η2-CuAl (C2/m) by r2SCAN → electronic DOS in a window of about ±0.2 eV centered on the Fermi energy 0.201 states/eV per atom
hexagonal MoTiN₂ (P6̄m2), +1.5% strain applied along the [0001] axis by PBE → length of lattice vector a 2.871 Å, unit-cell parameter c 11.22 Å, calculated density 7.127 g cm⁻³, mean nearest-neighbor separation 2.162 Å, minimum first-shell coordination distance d_min of N 2.138 Å, d_max from N to its first coordination shell 2.202 Å
indium monotelluride-II, external pressure of 1 GPa by r2SCAN+D3(BJ) → average volume per atom 29 Å³ per atom; vs lab value: InTe (Fm-3m) at ambient pressure: volume 29.22 Å³/atom (diffraction)
In5PAs4 (I-4), -2% uniaxial strain along [100] by PBE+D3(BJ) → energy difference ΔE with respect to the unstrained lattice 1.740 meV/atom, uniaxial stress (+ tensile, − compressive) -0.995 GPa
rhombohedral Pb₂SSe (R3̄m), (0001) biaxial strain, ε = +0.5% by PBE → frequency of the lowest Γ-point optical mode (negative values denote imaginary frequencies) 49.31 cm-1
orthorhombic Ga₂YN₃ (Immm) by rev-vdW-DF2 → effective mass of electrons 0.10 m₀
hexagonal Al₂NP (P6̄m2) by PBE+D3(BJ) (remark: without LO-TO splitting) → highest phonon wavenumber at q = 0 (without LO–TO splitting) 715 cm-1
tetragonal lanthanum niobate (LaNbO₄) (P4̄m2), in the unit cell of LuNbO₄ by PBE → mean nearest-neighbor separation 2.140 Å, avg. NN distance at the La site (4 neighbors) 2.268 Å
monoclinic ReWSeTe₃ (Pm) by RPBE (remark: doubtful: it includes the strain energy of another functional's geometry) → formation enthalpy 0.0 eV/atom
CaPbZrHfO6 (I-4) by PBEsol → formation enthalpy -3.0 eV/atom
monoclinic AlSc₂Y₃N₆ (Cm), (100) biaxial strain, ε = -0.8% by PBE → theoretical energy band gap 0.3 eV
Ru3Rh (Pm-3m) by LDA → formation enthalpy 0.1 eV/atom